DFT results

[TPSS] Zr4Nb2C3N3 (P3m1): near-Fermi-level density of states (DOS, window half-width ≈ 0.4 eV) = 0.297 states/eV per atom
[DFT (PBE)] Ni2CoNdB4 (Pm, #6): ΔHf = -0.23 eV/atom
[rigid-ion Morse (force field)] cubic barium tin oxide, input structure: Amm2 (No. 38): atomic volume = 14.0 A^3/atom [lab value: volume = 13.87 Å³/atom (diffraction)]
[DFT (PBE)] ordered InP0.5As0.5 (P-4m2, #115), -1% isotropic strain within the (110) plane: (110) out-of-plane strain = 1.097 %